Computed values

* Bi2Te2Se [No. 8]: rVV10 compression modulus 32 GPa [experiment: Bi2Te2Se (alloy, R-3m): bulk modulus 38.3 GPa (synchrotron powder diffraction)]
* SrAu2SiTe3Se [No. 1]: PET-OMat-S (machine-learned potential) Voigt–Reuss–Hill shear modulus 7.33 GPa, Hill Young's modulus EH 19.37 GPa, maximum zone-centre phonon frequency ω_max of the modelled cell 372.8 1/cm, isotropic Poisson ratio (VRH) 0.321, longitudinal wave velocity of the polycrystalline aggregate 2.106 km s⁻¹, speed of sound (shear waves, polycrystal) 1.080 km s⁻¹
* MgSO4 [Pmn21], Li substituting for Mg, 1 in 4: DFT (PBEsol) total spin magnetic moment of the cell 0.996 μB, largest atomic spin magnetic moment 0.107 μB
* MgHfNiZn (110) surface [No. 216], film thickness 8.9 Å: r2SCAN meta-GGA average nearest-neighbor distance ⟨dNN⟩ 2.607 Å, film thickness t from the outermost nuclear positions 6.977 Å, minimum nearest-neighbour distance 2.520 Å